When wurtzite CdTe [P63mc] is calculated with DFT (LDA), the computed bandgap energy is 0.62 eV. As measured, CdTe (P63mc) has a band gap of 1.47 eV (film, UV-Vis absorption).
We ran r2SCAN+D3(BJ)-ATM on low quartz (SiO2) and found that its computed bandgap energy is 6.67 eV. Experimentally, SiO2 (P3221) has a band gap of 9.0 eV (quartz, approximate).
We ran DFT-r2SCAN on HfRuGa5 [P4/mmm] and found that its computed bandgap energy is 0.00 eV.
When Pb2Zn2BiSbF2 [P4mm] is calculated with DFT (LDA), the computed bandgap energy is 0.00 eV.